At the r2SCAN meta-GGA level, MgCaSrSi7 (space group P-4m2) shows a crystal density of 2.914 g cm⁻³, a mean nearest-neighbor separation of 2.658 Å, a cell parameter a of 4.559 Å, a lattice constant c of 19.11 Å and a first-shell ⟨d⟩ at the Si site of 2.535 Å.
According to rSCAN, SnMgLi2Se4 (space group I-4) (remark: doubtful: it includes the strain energy of another functional's geometry) has a ΔH_f of -1.10 eV atom⁻¹.
At the GW (G₀W₀@HSE06) level, B2Sc3N4P (space group I-4m2) shows a calculated min. direct gap of 1.466 eV.
At the SevenNet-l3i5 (machine-learned potential) level, Ga3B3As4Sb2 (space group P3m1) shows an average volume per atom of 19.7 Å^3/atom.
At the HSE06 hybrid DFT level, ZrSiS4 (space group I41/amd) shows an average volume per atom of 21.0 Å^3/atom.
At the MACE-MPA-0 (machine-learned potential) level, PtNi (space group P2/m) (+3% uniaxial deformation along [001]) shows an elastic strain energy of 7.311 meV atom⁻¹ and a σ_uniaxial (tensile > 0) of 5.634 GPa.
At the rev-vdW-DF2 level, ReMoTiS6 (space group Cm) (+1.2% uniaxial deformation along [100]) shows an average DOS within approximately ±0.2 eV of the Fermi level of 0.210 states/eV per atom, an elastic strain energy of 0.214 meV atom⁻¹ and a σ_uniaxial (tensile > 0) of 0.427 GPa.
At the EAM (force field) level, Ta (space group Fm-3m) shows an average volume per atom of 17.7 Å^3/atom. Experiment gives Ta (P-421m) a volume of 18.41 Å³/atom (diffraction).